First-principles data

rhombohedral Pt3IrAl4 in R3 was studied in PBEsol, where its N(E) within ~0.2 eV of EF equals 0.453 states/eV per atom. Within PBE, monoclinic AuPdCo2Ge4 in Pm is found to have a mean Au-site bond distance (CN = 10) of 2.741 Å. trigonal HfSi3O8 in P3m1 was studied in MACE-MPA-0 (machine-learned potential), where its enthalpy of formation equals -3.03 eV per atom. InGaAlN3 in P3m1 (+2.25% biaxial strain in the (0001) plane, other dimensions held) was studied in r2SCAN, where its orientationally averaged effective hole mass (harmonic average) equals 0.561 mₑ. tetragonal Sr2NbTiO6 in P4/mmm (at 2 GPa) was studied in MACE-MPA-0 (machine-learned potential), where its volume equals 12.8 Å3/atom. orthorhombic TaTi2VO8 in Pmmm (on the lattice of TaTi2NbO8) was studied in r2SCAN, where its total magnetic moment per atom equals 0.16 Bohr magnetons per atom. monoclinic In5GaNAs5 in Cm (-0.75% uniaxial strain along [001]) was studied in LDA, where its strain-induced change in total energy equals 0.242 meV/atom and its σ (uniaxial, tension positive) equals -0.433 GPa. orthorhombic ordered Ba0.5Sr0.5ZrO3 in Pmm2 (-1.5% biaxial strain in the (001) plane) was studied in r2SCAN (remark: doubtful), where its longest O–neighbour distance in the first coordination sphere equals 2.178 Å. CsAgF3 perovskite in I4/mcm (+2.25% uniaxial strain along [110]) was studied in PBE, where its lattice constant a equals 6.527 Å, its c equals 8.922 Å, its mass density equals 5.213 g/cm3, its average nearest-neighbor distance equals 2.313 Å, its shortest Ag–neighbor distance in the first coordination shell equals 2.099 Å and its longest Ag–neighbour distance in the first coordination sphere equals 2.360 Å. Experiment gives unstrained CsAgF3 (tetragonal distorted perovskite, I4/mcm) a = 6.489, c = 8.52 Å. Within PET-OMat-S (machine-learned potential), NaCl-type lanthanum monoselenide (at 3 GPa) is found to have a volume of 27.3 Å3/atom. Experiment gives LaSe (Fm-3m) at ambient pressure a volume of 27.65 Å³/atom (diffraction). Within HSEsol, Pb8Se7Te in C2/m (+1% biaxial strain in the (100) plane) is found to have a computed energy gap of 0.64 eV. rhombohedral TiCu in R-3m was studied in PET-OMat-S (machine-learned potential), where its lowest ω_opt(Γ) (< 0 if imaginary) equals 102.1 cm⁻¹. trigonal ZrTaSnSe6 in P3m1 (-0.5% uniaxial strain along [11-20]) was studied in r2SCAN+D3(BJ), where its N(E) within ~0.2 eV of EF equals 0.290 states/eV per atom, its strain-induced change in total energy equals 0.234 meV/atom and its σ (uniaxial, tension positive) equals -0.593 GPa. orthorhombic VHfTa2Ge2 in Amm2 (at 6 GPa) was studied in r2SCAN, where its volume equals 16.3 Å3/atom. Within PBE, alpha′-gallium sesquisulfide in Cc (+6.75% shear strain between [100] and [010]) is found to have a computed energy gap of 1.58 eV. As measured, unstrained Ga2S3 (Cc) has a band gap of 3.2 eV. tetragonal BaTiO2S in P4/mmm was studied in PBEsol, where its enthalpy of formation equals -2.47 eV per atom.